Calculated properties

## NaGaSi (P6_3/mmc, #194)
LDA results
remark: doubtful: the gap is so narrow that the bands may be inverted
electron band mass: 0.33 m_0

## LuSc3B8 (P6/mmm, #191)
HSE06 results
ΔH_f: -0.9 eV/atom

## PtS (P42/mmc)
HSE06 results
lowest zone-centre optic mode frequency (negative when imaginary): 112.8 1/cm

## Ga2C (P63/mmc)
r2SCAN results
volumetric mass density: 6.136 g/cm³
mean nearest-neighbour distance: 2.135 angstrom
unit cell dimension a: 3.220 angstrom
c: 9.131 angstrom
mean Ga-site bond distance (CN = 3): 2.135 angstrom

## HfCoZn (Cmcm, #63)
HSE06 results
cell volume per atom: 15 Å³/atom

## KLi4CuO2Se (P4/mmm, #123)
GW (G₀W₀@r2SCAN) results
calculated band gap: 3.8 eV

## AgLi2LaP2 (P-3m1, #164)
LDA results
bulk modulus B: 76 GPa

## Ga3Al2P3As2 (R3m, #160)
PET-OMAD-S (machine-learned potential) results
single-crystal elastic constant C44: 36.62 GPa
ν_VRH: 0.266
empirically predicted hardness H_V: 6.225 GPa
polycrystalline longitudinal sound velocity: 5.714 km/s
polycrystalline transverse sound velocity: 3.228 km/s
θ_D^el: 386.0 K

## Mg3Hf2ZrPd6 (Immm, #71)
HISS results
calculated band gap: 0.0 eV

## IrSi2 (Cmce, #64)
PBEsol results
bulk modulus B: 210 GPa

## W2AlC (P63/mmc), on the lattice of Ti2AlC
TM results
N(E) within ~0.2 eV of E_F: 0.636 states/eV per atom

## Ba2FeH6 (Fm-3m, #225)
MS-B86bl results
ΔH_f: -0.5 eV/atom

## RuPSe (P2_1/c, #14)
r2SCAN results
bulk modulus B: 165 GPa

## Ru5Cu3 (P-6m2, #187)
r2SCAN results
cell volume per atom: 13 Å³/atom

## K2Cd2SPo2 (C2/m, #12)
PBEsol results
bulk modulus B: 17 GPa

## Ti2Cd (C2/m, #12)
HSE06 results
cell volume per atom: 18 Å³/atom
lab value: Ti2Cd (I4/mmm): volume = 18.36 Å³/atom (diffraction)